Simulation summary

Pt5SbTe4 (space group R3m) | r2SCAN | atomic volume 23.3 Å³/atom
Ac2MnFeO6 (space group P-1) | r²SCAN+U | atomic volume 12.5 Å³/atom
LuZnPS (space group P63mc) | r²SCAN+rVV10 | atomic volume 20.4 Å³/atom
molybdenum disulphide (space group Cm) | PBE | atomic volume 21.5 Å³/atom [measured: MoS2 (R3m): volume 17.61 Å³/atom (diffraction)]
NiIr5Si2 (space group I422) | r2SCAN | atomic volume 13.4 Å³/atom
Th2P2Te (space group P-3m1) | r²SCAN+rVV10 | atomic volume 29.2 Å³/atom
Ca2Mn3O8 (space group C2/m) | r²SCAN+U | atomic volume 11.5 Å³/atom [measured: volume 11.53 Å³/atom (diffraction)]
RbAuSe3 (space group C2/c) | r2SCAN | atomic volume 31.3 Å³/atom
CsCoO2 (space group I-42d) | r²SCAN+U | atomic volume 18.2 Å³/atom
K2NiBi2 (space group Cmcm) | PBE | atomic volume 33.9 Å³/atom
NbS4 (space group I4/mcm) | HSEsol | atomic volume 21.6 Å³/atom
Tm3YC2O2 (space group R3m) | r2SCAN | atomic volume 14.6 Å³/atom
Rh2O3 (space group R-3c), no spin | PBE | atomic volume 10.8 Å³/atom
TiRuO4 (space group P21/c) | r²SCAN+U | atomic volume 10.6 Å³/atom
CaFeAs2 (space group P-1) | r2SCAN | atomic volume 20.1 Å³/atom
Zr4Os3 (space group I4/mmm), no spin | r2SCAN | atomic volume 18.2 Å³/atom